Computed values

crystal	space group	case	theory	remark	result	experimental value
CaCu5-type lanthanum pentanickel	-	-	PBE+D3	-	isotropic shear modulus 66.1 GPa; isotropic Young's modulus 173 GPa; isotropic Poisson's ratio 0.306; elastic constant C11 223 GPa; elastic constant C12 115 GPa; elastic constant C13 94.1 GPa	shear modulus = 62.34 GPa (polycrystal, 0 K, resonant ultrasound), Young's modulus = 162.8 GPa (0 K, resonant ultrasound), Poisson's ratio = 0.31 (ultrasound), C11 = 190 GPa (hexagonal), C12 = 96.9 GPa (hexagonal), C13 = 84.8 GPa (hexagonal)
long-period superstructure ε-Cu3Sn	-	-	PET-MAD (a learned potential that was trained on r²SCAN), at its own relaxed structure and not DFT's	-	volume 14.0 Å³ per atom	volume = 14.29 Å³/atom (293 K, diffraction)
nickel(II) orthosilicate spinel	-	-	HSE06	-	volume 9.3 Å³ per atom	volume = 9.30 Å³/atom (293 K, diffraction)
lanthanum tritelluride	Cmcm, No. 63	-	revTPSS	-	lattice constant a 4.395 Å; lattice constant b 26.544 Å; lattice constant c 4.396 Å	a = 4.404, c = 4.421 Å (single crystal, synchrotron X-ray diffraction, on the paper's own axes)
B19 TiPt	Pmma	-	LAK	-	spin moment of Ti 0.36 μB	-
barium manganese fluoride	Cmc21, No. 36	-	B3LYP	-	spin moment of Mn 4.21 μB	ordered moment = 4.8 μB (for Mn, neutron diffraction)
K2AgVS4	Fddd	on the r2SCAN+rVV10 structure	r²SCANh	-	calculated band gap 2.20 eV	-
cubic lutetium(III) oxide	-	-	PBE0	-	lattice constant a 10.393 Å	a = 10.38 Å (cubic bixbyite, 300 K, powder XRD)
PbFCl-type bismuthyl bromide	-	-	optB88-vdW	-	lattice constant a 3.957 Å; lattice constant c 8.268 Å	a = 3.926, c = 8.103 Å (PbFCl type, 298 K)
chromium difluoride	P21/c, No. 14	-	optB88-vdW	in its own antiferromagnetic order	net magnetic moment 0.00 μB per atom	-
MnP-type chromium arsenide	-	-	LAK	-	spin moment of Cr 2.92 μB; spin moment of As 0.00 μB	ordered moment = 1.7 μB (MnP type, for Cr, double helical order)
FeSi-type OsSi	P213	-	BEEF-vdW	-	formation energy -0.34 eV per atom	formation enthalpy = -65.2 kJ/mol, or -0.338 eV/atom (298 K)
RhAs3	Im-3	-	revPBE	-	volume 19.9 Å³ per atom	volume = 18.86 Å³/atom (diffraction)
Cr3Ir intermetallic	Pm-3n, No. 223	-	r²SCAN	-	lattice constant a 4.716 Å	a = 4.668 Å (A15)
gallium antimonide	-	-	LAK	-	isotropic shear modulus 36.2 GPa; isotropic Young's modulus 87.3 GPa; isotropic Poisson's ratio 0.206; elastic constant C11 84.2 GPa; elastic constant C12 32.1 GPa; elastic constant C13 32.1 GPa	shear modulus = 34.2 GPa (isotropic average of measured elastic constants), Young's modulus = 85 GPa (polycrystal, 298 K), Poisson's ratio = 0.248 (isotropic average of measured elastic constants), C11 = 88.5 GPa (single crystal, 298 K, adiabatic), C12 = 40.33 GPa (cubic, single crystal, 298 K)
melilite-type Sr2CdGe2OS6	-	r2SCAN-optimized structure	B3LYP	-	calculated least direct gap 3.93 eV	band gap = 2.95 eV (tetragonal)
Tb3Fe5O12 garnet	-	-	PBE+D3	-	elastic constant C33 246 GPa; elastic constant C44 67.3 GPa; elastic constant C66 67.3 GPa	-
Li2O	Fm-3m	-	rev-vdW-DF2	-	bulk modulus 82 GPa	bulk modulus = 90 GPa (anti-fluorite)
A15 V3Sn	-	-	r²SCANh	-	lattice constant a 5.070 Å	a = 4.94 Å (cubic)
rock-salt SnTe	Fm-3m	-	r²SCAN+rVV10	negative for an imaginary frequency, so the structure is unstable in this method	TO phonon at Γ -31.5 cm⁻¹	zone-centre TO phonon = 3.2 meV (rock salt, 4 K)
YAP (yttrium orthoaluminate)	-	-	revTPSS	-	volume 10.2 Å³ per atom	YAlO3 (P63/mmc): volume = 12.34 Å³/atom (diffraction)
KSb5S8	Pc	-	HSEsol	-	lattice constant a 8.189 Å; lattice constant b 19.301 Å; lattice constant c 12.018 Å; cell angle β 131.53 degrees	-
ErFeO3	Pnma	-	HSE06	4f levels left out	calculated band gap 3.66 eV	ErFeO3 (Pnma): band gap = 2.1 eV (nanostructure)
Nb3Se5Cl7	P21/m, No. 11	-	r²SCAN	-	lattice constant a 8.073 Å; lattice constant b 12.711 Å; lattice constant c 8.320 Å; cell angle β 108.37 degrees	-